Calculated properties

Within LDA, trigonal CaMg2Bi2 (space group #164) (-1.5% [0001] uniaxial strain) is found to have a calculated band gap of 0.5 eV.
Within WC, cubic TiAs (space group #225) ((001) biaxial strain, ε = -4.5%) is found to have a calculated band gap of 0.0 eV. Experiment gives unstrained TiAs (P63/mmc) a band gap of 0 eV (metallic, no gap).
Within HSEsol, zinc-blende ZnS is found to have a calculated band gap of 3.3 eV. Measurements on it find a band gap of 3.84 eV (β, zincblende).
orthorhombic SSeI4 (space group #65) (under an applied pressure of 2 GPa) was studied in LDA, where its calculated band gap equals 0.4 eV.
rhombohedral LaYAl2O6 (space group #155) (+2.4% strain along the [0001] axis, no transverse cell relaxation) was studied in vdW-DF-cx, where its calculated band gap equals 4.6 eV.
MgO (+3% [111] uniaxial strain) was studied in B3LYP, where its calculated band gap equals 6.3 eV. In experiments on unstrained MgO (rock-salt, Fm-3m), the band gap is 7.8 eV (approximate).
alpha-B (space group R-3m) was studied in PBE0@PBE, where its calculated band gap equals 2.5 eV. Experiment gives B (phase not stated) a band gap of 1.5 eV (300 K).
orthorhombic Hf3MoN4 (space group #44) was studied in LDA, where its calculated band gap equals 0.0 eV.
Within WC, InAlSb2 (space group R3m) (remark: doubtful: the gap is so narrow that the bands may be crossed or inverted) is found to have a calculated band gap of 0.1 eV.
Within GW (G0W0 from PBE), elpasolite Cs2LiYCl6 is found to have a calculated band gap of 7.8 eV. In experiments on Cs2LiYCl6 (Fm-3m), the band gap is 7.5 eV (estimate from optical spectroscopy).
RuSi (space group Fm-3m) was studied in PBE, where its calculated band gap equals 0.0 eV. As measured, RuSi (P213) has a band gap of 0.26 eV (electrical transport).
Within HSE06, cubic K2TeCl6 (space group Fm-3m) is found to have a calculated band gap of 3.3 eV.